First-principles data

formula & symmetry & case & functional & remark & result & measured \\
\hline
VZrSe$_4$ & Pc & - & HSE06 & - & magnetic moment 0.17 μB/atom & - \\
ordered In$_{0.5}$Ga$_{0.5}$S & P$\bar{6}$m2 & - & HSE03 & - & calculated bandgap energy 1.73 eV & - \\
CsCl-type cobalt aluminide & - & - & PBE & - & DOS within ~0.2 eV of E$_F$ 0.447 states/eV per atom; mean Fermi velocity ⟨v$_F$⟩ 3.081 10⁵ m/s; Drude plasma energy ħω_p averaged over directions 3.944 eV; directionally averaged resistivity–mean free path product 17.30 10⁻¹⁶ Ω m² & - \\
TaSi$_3$C$_4$ & P3m1 & -0.8% strain applied along the [11$\bar{2}$0] axis & PBEsol & - & lattice constant c 21.16 Å; crystallographic density D$_x$ 5.807 g/cm³; ⟨d$_{NN}$⟩ 1.924 Å; min. Si–1NN distance 1.889 Å; maximum distance from Si to its first-shell neighbors 1.918 Å; mean transverse normal strain 0.153 % & - \\
ordered PbSe$_{0.5}$Te$_{0.5}$ & R$\bar{3}$m & +1% equibiaxial strain in (0001) & PBE & without LO-TO splitting & highest-frequency Γ mode without LO–TO splitting 116 1/cm & - \\
FeEu$_2$B$_4$ & Ibam & - & PBE+U & - & magnetic moment 2.38 μB/atom & - \\
α-GeTe & R3m & +1.5% uniaxial strain along [11-20], other dimensions held & PBE0@PBE & - & calculated minimum direct band gap 1.292 eV & - \\
SrC$_2$N$_2$S$_2$ & C2/c & - & r²SCAN & - & length of lattice vector a 10.02 Å; lattice parameter b 6.609 Å; lattice constant c 8.119 Å; crystallographic density D$_x$ 2.519 g/cm³; ⟨d$_{NN}$⟩ 1.519 Å; conventional-cell β 90.48 degrees & a = 9.855, b = 6.629, c = 8.196 Å (diffraction, on the paper's own axes) \\
ZrFe$_2$BaO$_6$ & R3 & - & SevenNet-0 (machine-learned potential) & - & G$_{Hill}$ 51.93 GPa; VRH-averaged elastic modulus E 136.2 GPa; elastic tensor component C$_{11}$ 225.4 GPa; elastic tensor component C$_{12}$ 98.38 GPa; elastic tensor component C$_{13}$ 67.07 GPa; elastic tensor component C$_{33}$ 180.2 GPa & - \\
Zr$_3$SnO$_8$ & Amm2 & - & rev-vdW-DF2 & - & m$_e$* 0.63 mₑ & - \\
Al$_5$Ti$_3$ & Pmmm & +2% equibiaxial strain in (010) & EAM (force field) & - & V/N 17.4 Å^3/atom & - \\
InAuLa & P$\bar{6}$2m & - & r2SCAN+SOC & - & V/N 25.3 Å^3/atom & volume 24.79 Å³/atom (diffraction) \\
AlTh$_2$ & I4/mcm & - & PBEsol & - & bulk modulus K 74 GPa & - \\
Zn$_2$CdS$_3$ & R3 & +2% equibiaxial strain in (0001) & PET-MAD-S 1.6 (machine-learned potential) & - & strain-induced change in total energy 5.994 meV per atom; average in-plane stress (tensile positive) 2.262 GPa & - \\
VAsO5 & P-1 & +2% biaxial strain in the (001) plane & PBE+D3(BJ) & - & calculated bandgap energy 1.31 eV & - \\
ordered Sn$_{0.5}$Si$_{0.5}$Sb & P4/mmm & - & rSCAN & - & DOS within ~0.2 eV of E$_F$ 0.537 states/eV per atom & - \\
Co$_8$NbW$_2$Ti & R3m & - & LDA & - & magnetic moment 0.01 μB/atom & - \\
Fe$_2$Mn & C2/m & - & MEAM (force field) & - & V/N 12.0 Å^3/atom & - \\
GdRu₂Ge₂ & I4/mmm, no. 139 & +0.5% isotropic strain within the (001) plane & PBEsol & - & magnetic moment 1.41 μB/atom & unstrained GdRu2Ge2 (I4/mmm): saturation moment per atom 1.4 μB (in a saturating field, 2 K, vibrating-sample magnetometry) \\
BN & P-6m2 & -1.6% biaxial strain in the (0001) plane & rev-vdW-DF2 & without LO-TO splitting & highest-frequency Γ mode without LO–TO splitting 1435 1/cm & unstrained BN (hexagonal, AA' stacking, P63/mmc): highest zone-centre phonon 1367 cm⁻¹ (infrared spectroscopy) \\
Ni$_2$K$_2$Rb$_4$O$_5$ & P4$_2$/mnm & - & PBE+U & - & formation energy from the elements -1.24 eV per atom & - \\
Ni9Ga3C & P4/mmm & - & PBE & - & formation energy from the elements -0.24 eV per atom & - \\
NbZrPb$_2$O$_6$ & Fm$\bar{3}$m & - & LAK & - & calculated bandgap energy 0.00 eV & - \\
V$_2$FeNaO$_7$ & P2/c & - & r²SCAN & - & magnetic moment 0.00 μB/atom & - \\